Computed values

We ran HSE06 on La$_{3}$BiTe$_{3}$ (space group P2$_{1}$3, No. 198) and found that its calculated lowest direct bandgap is 0.99 eV.
We ran HSE06 on RbAgUS$_{3}$ (space group Cmcm, No. 63) and found that its calculated lowest direct bandgap is 2.38 eV.
When Ag$_{2}$CdO(CO$_{3}$) (space group Pmma, No. 51) is calculated with HSE06, the calculated lowest direct bandgap is 1.83 eV.
We ran HSE06+D3 on CsRbLiGaAs$_{2}$ (space group Cmce, No. 64) and found that its calculated lowest direct bandgap is 1.59 eV, its calculated band gap with SOC is 1.44 eV, its mass density is 4.79 g/cm^3 and its energy relative to competing phases is 9 meV per atom.
We ran HSE06 on Lu$_{6}$WO$_{12}$ (space group R$\bar{3}$, No. 148) and found that its calculated lowest direct bandgap is 4.41 eV and its calculated band gap with SOC is 4.23 eV.
We ran HSE06 on Bi$_{2}$Ge$_{2}$O$_{7}$ (space group C2/m, No. 12) and found that its calculated lowest direct bandgap is 3.16 eV.
When Na$_{2}$LiNbO$_{4}$ (space group P2/c, No. 13) is calculated with HSE06, the calculated lowest direct bandgap is 5.76 eV and the calculated band gap with SOC is 5.67 eV.
When Cs2S3O10 (space group C2/c) is calculated with HSE06, the calculated lowest direct bandgap is 7.22 eV.
When MnGe$_{2}$O$_{6}$ (space group P4$_{2}$/mnm, No. 136) is calculated with r2SCAN+U, the calculated lowest direct bandgap is 1.51 eV and the calculated band gap with SOC is 1.35 eV.
We ran r2SCAN+D4 on Y$_{2}$O$_{2}$Te (space group I4/mmm, No. 139) and found that its calculated lowest direct bandgap is 2.79 eV.
When SrGe3SiO9 (space group P321) is calculated with HSE06, the calculated lowest direct bandgap is 5.46 eV, the calculated band gap with SOC is 5.43 eV, the mass density is 4.53 g/cm^3 and the energy relative to competing phases is 30 meV per atom.
We ran HSE06 on BiSe$_{2}$ (space group C2/m, No. 12) and found that its calculated lowest direct bandgap is 1.22 eV.
We ran HSE06 on GeO$_{2}$ (space group I4/m, No. 87) and found that its calculated lowest direct bandgap is 4.15 eV. In the lab, GeO2 (rutile, P42/mnm) shows a band gap of 4.68 eV.
When Li$_{5}$Cd$_{2}$GaGe$_{2}$O$_{10}$ (space group P2$_{1}$, No. 4) is calculated with r²SCAN, the calculated lowest direct bandgap is 3.04 eV.
We ran r²SCAN on ZrAs$_{2}$O$_{7}$ (space group P$\bar{1}$, No. 2) and found that its calculated lowest direct bandgap is 4.88 eV.
We ran HSE06 on Cs$_{27}$Ga$_{11}$Te$_{10}$ (space group P3, No. 143) and found that its calculated lowest direct bandgap is 0.36 eV and its calculated band gap with SOC is 0.36 eV.
We ran HSE06 on ZnBeSiO$_{4}$ (space group I$\bar{4}$, No. 82) and found that its calculated lowest direct bandgap is 6.42 eV.
When Li$_{2}$WO$_{4}$·H$_{2}$O (space group Pna2$_{1}$, No. 33) is calculated with HSE06, the calculated lowest direct bandgap is 6.70 eV and the calculated band gap with SOC is 6.63 eV.
When Sn$_{5}$O$_{6}$ (space group P2$_{1}$/c, No. 14) is calculated with HSE06, the calculated lowest direct bandgap is 2.25 eV.
When Bi$_{2}$CrO$_{4}$(SeO$_{4}$)$_{2}$ (space group C2/c, No. 15) is calculated with HSE06, the calculated lowest direct bandgap is 3.76 eV and the calculated band gap with SOC is 3.47 eV.
When AgCu2TaS4 (space group P-42m) is calculated with HSE06, the calculated lowest direct bandgap is 3.37 eV.
We ran HSE06 on MoO3 (space group C2) and found that its calculated lowest direct bandgap is 4.04 eV. Measurements on MoO3 (orthorhombic alpha-MoO3, Pnma) find a smallest direct gap of 3.2 eV (nanostructure, diffuse reflectance spectroscopy).
When K$_{5}$Bi$_{5}$Te$_{4}$S$_{6}$ (space group P$\bar{1}$, No. 2) is calculated with HSE06, the calculated lowest direct bandgap is 1.81 eV and the calculated band gap with SOC is 0.94 eV.
We ran HSE06 on Sr$_{11}$CaSi$_{4}$Se$_{10}$ (space group P2$_{1}$/m, No. 11) and found that its calculated lowest direct bandgap is 1.80 eV and its calculated band gap with SOC is 1.57 eV.